Simulation summary

| formula | symmetry | case | theory | remark | result | experiment |
|---|---|---|---|---|---|---|
| NiSe (nickel selenide) | P4/nmm, No. 129 | sheet, number of layers: 1 | PBE+D3(BJ) | doubtful | formation energy per atom 0.0 eV per atom | - |
| YAl2N3 | Cmc21, No. 36 | - | GW (G0W0@PBE) | - | theoretical band gap 3.5 eV | - |
| Ta2C (tantalum hemicarbide) | Fd-3m, No. 227 | - | PBE | - | average DOS within approximately ±0.4 eV of the Fermi level 0.672 states/eV per atom | - |
| PbSnI6 | R3 | - | rev-vdW-DF2 | - | theoretical direct band gap 0.614 eV | - |
| FeCo2 | P-6m2, No. 187 | (11-20) slab, film 7.3 angstroms in thickness | PBEsol | - | highest spin magnetic moment among all atomic sites 2.893 μ_B | - |
| PdNiSi2 | Pmn21, No. 31 | (100) slab, film 6.8 angstroms in thickness | PBEsol | - | mean nearest-neighbor separation 2.285 Å; slab thickness between the outermost nuclei 5.004 Å; shortest interatomic distance 2.214 Å | - |
| tetragonal BaZn2As2 | - | (101) slab, film 11.7 angstroms in thickness | PBEsol | - | electron affinity (EA) 4.1 eV | - |
| Ga3NPAs | P3m1, No. 156 | - | SevenNet-l3i5 (machine-learned potential) | - | min. optical phonon freq. at Γ (imag. as negative) 57.96 cm⁻¹ | - |
| Ga2NP | P3m1, No. 156 | substitutional S impurity at the N site, on 1 of 9 sublattice sites | PBE | - | unit-cell parameter a 3.621 Å; c-axis lattice parameter 5.908 Å; average bond length at the dopant site (4 nearest neighbors) 2.488 Å; change in cell volume per atom 3.975 % | - |
| Sr2HfRuO6 | I4/m | - | LAK | - | average DOS within approximately ±0.4 eV of the Fermi level 0.241 states/eV per atom; spin polarization near E_F -99.88 %; highest spin magnetic moment among all atomic sites 1.429 μ_B | - |
| ScZnAlO4 | R3m, No. 160 | - | PBEsol | - | unit-cell parameter a 3.250 Å; c-axis lattice parameter 26.02 Å; density 4.213 g/cm³; mean nearest-neighbor separation 1.971 Å; shortest interatomic distance 1.878 Å | - |
| Ag5HgSn2 | Pm, No. 6 | substitutional Pb impurity at the Ag site (site 5 of 5), 20% Pb-doped | r2SCAN | - | average DOS within approximately ±0.4 eV of the Fermi level 0.355 states/eV per atom | - |
| PdF2-type magnesium fluoride | - | (001) slab, film 9.9 angstroms in thickness | PBEsol | - | electron affinity (EA) 2.7 eV | - |
| Ru3Ga | P63/mmc | (0001) surface, 10.8 Å film | optB88-vdW | - | average DOS within approximately ±0.2 eV of the Fermi level 1.323 states/eV per atom | - |
| ordered Hg0.5Zn0.5Se0.5Te0.5 | R3m, No. 160 | (11-20) slab, film 4.4 angstroms in thickness | PBE+D4 | - | electron affinity (EA) 3.5 eV | - |
| Fe5Ni2 | C2/m | (100) surface, 4.1 Å film | r2SCAN | - | theoretical band gap 0.0 eV | - |
| rock-salt scandium nitride | - | - | LDA | - | cell volume per atom 11 Å3/atom | volume 11.39 Å³/atom (diffraction) |
| β-silicon nitride | P63/m, No. 176 | (0001) slab, film 7.3 angstroms in thickness | TPSS | - | electron affinity (EA) 3.7 eV | Si3N4 (amorphous): electron affinity 2.1 eV |
| rock-salt silver chloride | Fm-3m, No. 225 | (001) slab, film 8.4 angstroms in thickness | PBE | - | surface formation energy 0.1 J/m^2 | - |
| ScGa2Al3N6 | Cm, No. 8 | neutral N vacancy (site 3 of 6), 36-atom simulation cell | r2SCAN0 | - | theoretical widest DOS gap near the Fermi level E_F 1.659 eV; theoretical highest occupied to lowest unoccupied eigenvalue gap 1.473 eV; total spin moment m_s of the cell 1 μ_B; highest spin magnetic moment among all atomic sites 0.133 μ_B | - |
| RhNiAs | P4/nmm, No. 129 | (100) slab, film 8.9 angstroms in thickness | SevenNet-l3i5 (machine-learned potential) | - | surface formation energy 1.1 J/m^2 | - |
| Al3P2As | P3m1, No. 156 | substitutional Ti impurity at the Al site (next to 4 P), on 1 of 12 sublattice sites | PBE | - | theoretical widest DOS gap near the Fermi level E_F 0.846 eV; theoretical highest occupied to lowest unoccupied eigenvalue gap 0.000 eV | - |
| Ga6P2NAs3 | P31m, No. 157 | - | PBEsol | doubtful: it includes the strain energy of another functional's geometry | ΔE_mix vs. P3m1 Ga2PAs and P3m1 Ga2NAs -25.91 meV per atom | - |
| InAlO3 | R3c, No. 161 | - | RPBE | - | average electron effective mass 0.29 m_0 | - |
| TaWMo2 | Cmm2, No. 35 | (010) slab, film 9.1 angstroms in thickness | EAM (force field) | - | surface formation energy 2.2 J/m^2 | - |
| ordered Sn0.5Si0.5O2 | Cmmm, No. 65 | neutral interstitial Li atom, 24-atom supercell, referenced to the pure elements | PBEsol | - | E_f 0.7 eV | - |
| Be6Te5S | Cm | - | PBEsol | - | formation energy per atom -0.4 eV per atom | - |
| 2H-WSSe | - | sheet, 2-layer | r2SCAN+D3(BJ) | doubtful | electron affinity (EA) 3.4 eV | - |
| CoFe | - | (010) film, about 10 Å thick ({110} on the underlying cubic axes), with Ti for the outermost Fe | PBEsol | doubtful | magnetization M 1.3 μB per atom | - |
| MgHgSe2 | R3m | As substituting for Se (next to 1 Hg and 3 Mg), 25% As | PBEsol | doubtful | total spin moment m_s of the cell 0.030 μ_B; highest spin magnetic moment among all atomic sites 0.012 μ_B | - |
| CuSn3O4 | Pmm2, No. 25 | sheet, number of layers: 1 | r2SCAN+rVV10 | - | average DOS within approximately ±0.2 eV of the Fermi level 0.091 states/eV per atom | - |
| Na2TeO3 (sodium tellurite) | Pma2, No. 28 | (100) slab, film 21.2 angstroms in thickness | r2SCAN | - | valence band maximum below the vacuum level 4.2 eV | - |